Simulation summary

We ran HSE06+D3(BJ) on 2H-NbS2 (+2.25% shear strain between [1-100] and [0001]) (remark: without LO-TO splitting) and found that its highest phonon wavenumber at q = 0 (without LO–TO splitting) is 441 cm^-1. Measurements on unstrained NbS2 (3-layer polytype, R3m) find a highest zone-centre phonon of 450 cm⁻¹ (Raman spectroscopy).
We ran r2SCAN meta-GGA on MnCo [Pmma] (at 8 GPa) (remark: without LO-TO splitting) and found that its highest phonon wavenumber at q = 0 (without LO–TO splitting) is 341 cm^-1.
When ordered BeZn0.5Hg0.5Se2 [I-4, no. 82] is calculated with DFT (PBEsol) (remark: without LO-TO splitting), the highest phonon wavenumber at q = 0 (without LO–TO splitting) is 518 cm^-1.
We ran r2SCAN meta-GGA on Co7Ti [Fm-3m, no. 225] (on the lattice of TiRh7) (remark: doubtful; without LO-TO splitting) and found that its highest phonon wavenumber at q = 0 (without LO–TO splitting) is 211 cm^-1.
We ran PET-OMat-S (machine-learned potential) on AlCdIrTi [F-43m, no. 216] (remark: without LO-TO splitting) and found that its highest phonon wavenumber at q = 0 (without LO–TO splitting) is 254 cm^-1.
When SnZn2Mg3 [P4/mmm, no. 123] is calculated with DFT (PBEsol) (remark: without LO-TO splitting), the highest phonon wavenumber at q = 0 (without LO–TO splitting) is 230 cm^-1.
We ran DFT (PBEsol) on scheelite-type YVO4 [I41/a] (remark: without LO-TO splitting) and found that its highest phonon wavenumber at q = 0 (without LO–TO splitting) is 832 cm^-1. When it is measured, the highest zone-centre phonon is 828 cm⁻¹ (Raman scattering).
We ran BEEF-vdW on InYLiCa [F-43m, no. 216] (on the lattice of CaLiScIn) (remark: without LO-TO splitting) and found that its highest phonon wavenumber at q = 0 (without LO–TO splitting) is 218 cm^-1.